Task: estimate the GGA-PBEsol result for Ag4Br3I in I-42m.
Answer: calculated band gap 0.96 eV
Measurements on AgBr0.75I0.25 (alloy, Fm-3m) find a band gap of 2.45 eV (4.2 K, analysis of the indirect optical absorption edge).

Task: estimate the DD-r²SCANH result for CsZn2GaSe4 in I222.
Answer: calculated band gap 3.45 eV

Q: What does HSE12s give for SrCu4Sb2 in R-3m (lattice fixed to that of SrCu4As2)?
A: The calculated band gap is 0.00 eV.

Q: What does HSE give for Y2S3 in Fddd (on the lattice of Sc2S3)?
A: The calculated band gap is 1.81 eV.
As measured, unstrained Y2S3 (monoclinic, P21/m) has a band gap of 2.58 eV.

Task: estimate the HISS result for TiCu in Cmmm.
Answer: calculated band gap 0.00 eV

Q: What does DD-RSH-CAM give for AlB3N4 in P-43m (at 16 gigapascals)?
A: The calculated band gap is 5.88 eV.

Q: What does HSE give for Ti2TaWC4 in P2/m?
A: The calculated band gap is 0.00 eV.

Q: What does HSE give for AuB4 in R-3m?
A: The calculated band gap is 0.00 eV.